We ran PBEsol on Pb₂KF₅ [I4/mmm, no. 139] and found that its computed minimum direct band gap is 3.832 eV.
When Al₃Ni₃PtCo [P4mm, no. 99] is calculated with PBEsol, the incompressibility is 198 GPa.
When Rh₃Mn₂In [P4/mmm, no. 123] (-1.6% [001] uniaxial strain) is calculated with PBEsol, the DOS within ~0.2 eV of EF is 0.624 states/eV per atom, the spin polarisation in the vicinity of the Fermi level is 75.59 %, the largest on-site spin moment is 3.419 μ_B, the E_MCA (positive: easy axis, negative: easy plane) is 0.069 meV/atom, the magneto-crystalline anisotropy energy (MAE) per volume (positive values favour an easy axis) is 0.779 MJ/m³ and the orbital contribution to the magnetic moment of the most magnetic element is 0.028 μ_B.
We ran rMS-RPBEl on LaY2Co2B2O3 [I4/mmm] (+0.5% biaxial strain in the (001) plane) and found that its DOS within ~0.2 eV of EF is 0.292 states/eV per atom.
We ran HSE12s on Pt₃Hf [Pm3̄m, no. 221] (same cell size and shape as CrPt₃) and found that its ν (Hill average) is 0.300, its longitudinal wave velocity of the polycrystalline aggregate is 5.200 km/s, its polycrystalline transverse sound velocity is 2.778 km/s and its elastic-constant Debye temperature TD is 376.0 K.
When Ir₆Y₂B [Fm3̄m, no. 225] ((001) in-plane biaxial strain of -1%) is calculated with PET-MAD-S 1.6 (machine-learned potential), the energy relative to the unstrained structure is 3.812 meV/atom and the mean in-plane normal stress in the tension-positive convention is -4.069 GPa.
When β-berlinite (aluminum phosphate) is calculated with LDA, the cell volume per atom is 14.0 Å3/atom. When AlPO4 (P3121) is measured, the volume is 12.86 Å³/atom (diffraction).
We ran v2-sregTM on Cu₅W [P6̄2m, no. 189] and found that its DOS within ~0.2 eV of EF is 0.399 states/eV per atom.
We ran LDA on In₂Se (indium(I) selenide) [Fmm2, no. 42] (6 GPa) and found that its cell volume per atom is 21.8 Å3/atom.
When Al₃Co₆MoTa₂ [P4/mmm, no. 123] is calculated with MACE-MPA-0 (machine-learned potential) (remark: without LO-TO splitting), the highest phonon wavenumber at q = 0 (without LO–TO splitting) is 317 cm-1.
We ran HSE06+D3(BJ) on C14H16Cu2N8S4 [P-1] (at 1.5 GPa) and found that its net magnetic moment μ is 0.05 μ_B/atom.
We ran PBEsol on BiCaSe₂Br [C2/m, no. 12] ((001) in-plane biaxial strain of +0.75%) and found that its hole conductivity effective mass (directional harmonic mean) is 1.836 mₑ, its energy relative to the unstrained structure is 0.591 meV/atom and its mean in-plane normal stress in the tension-positive convention is 0.471 GPa.
We ran PBEsol+D3(BJ) on Sr₃GeH₂ [Cmcm, no. 63] (same cell size and shape as Sr₃PbH₂) (remark: doubtful: the gap is so narrow that the bands may be crossed or inverted) and found that its computed energy gap is 0.07 eV.
When Y₃C₂ [R3̄m, no. 166] ((112̄0) in-plane biaxial strain of +1.6%) is calculated with r2SCAN, the cell volume per atom is 22.1 Å3/atom.
We ran OFR2 on Mo2Cr2C3 [C2/m] (+1.5% uniaxial strain along [010], other dimensions held) and found that its DOS within ~0.2 eV of EF is 0.716 states/eV per atom.
We ran r2SCAN on Al₁₀Cu₂MoW₃ [P4/mmm, no. 123] ((001) in-plane biaxial strain of -1%) and found that its energy relative to the unstrained structure is 3.774 meV/atom and its mean in-plane normal stress in the tension-positive convention is -4.137 GPa.
We ran r2SCAN on Ba₂In₂O₅ (barium indate) [C2/m, no. 12] and found that its cell volume per atom is 17.2 Å3/atom. In the lab, Ba2In2O5 (Ima2) shows a volume of 16.97 Å³/atom (diffraction).
When MoSn₃Se₂Te₆ [P3m1, no. 156] is calculated with r2SCAN+rVV10, the DOS within ~0.4 eV of EF is 0.465 states/eV per atom.
We ran r2SCAN on Pt₃CdMgSi [R3m, no. 160] and found that its computed energy gap is 0.00 eV.
When SnCu₄ [R3̄m, no. 166] is calculated with PET-OMat-S (machine-learned potential), the incompressibility is 93 GPa.
When Ga₅In₂P₆Sb [R3m, no. 160] ((0001) in-plane biaxial strain of +0.75%) is calculated with HSE06, the computed minimum direct band gap is 0.739 eV, the energy relative to the unstrained structure is 1.202 meV/atom and the mean in-plane normal stress in the tension-positive convention is 1.183 GPa.
When Pd₈TeSe [C2, no. 5] ((001) in-plane biaxial strain of -1%) is calculated with HSE03, the DOS within ~0.2 eV of EF is 0.521 states/eV per atom.
We ran r2SCAN on PtPd₄Mg₅ [P4/mmm, no. 123] and found that its formation enthalpy is -0.77 eV atom⁻¹.
When V₂MgS₄ [Pnnm, no. 58] (same cell size and shape as MgNb₂S₄) is calculated with SOGGA (remark: doubtful: the gap is so narrow that the bands may be inverted), the hole conductivity effective mass (directional harmonic mean) is 0.935 mₑ.